Computed values

Within HSE06 hybrid DFT, Ge2As3P [Cm] is found to have an atomic volume of 25.6 A^3/atom.
Within HSE06 hybrid DFT, LiSiP3 [P-421m] is found to have an atomic volume of 18.9 A^3/atom.
Within r2SCAN meta-GGA, Mn2Sc Laves phase (spin-unpolarized) is found to have an atomic volume of 13.6 A^3/atom.
Within r2SCAN+D4, Ta2TiB3 [Cmcm] is found to have an atomic volume of 10.9 A^3/atom.
Within r2SCAN meta-GGA, AlLaBa3SiO8 [Pc] is found to have an atomic volume of 15.6 A^3/atom.
Within r2SCANh, TiPbO3 [P63mc] is found to have an atomic volume of 12.9 A^3/atom. Experiment gives TiPbO3 (P4mm) a volume of 12.66 Å³/atom (90 K, diffraction).
WB [Pnma] was studied in r2SCAN meta-GGA, where its atomic volume equals 10.4 A^3/atom. When WB (I41/amd) is measured, the volume is 10.27 Å³/atom (diffraction).
Mg2GeS3 [P-3m1] was studied in HSE06+D3, where its atomic volume equals 17.7 A^3/atom.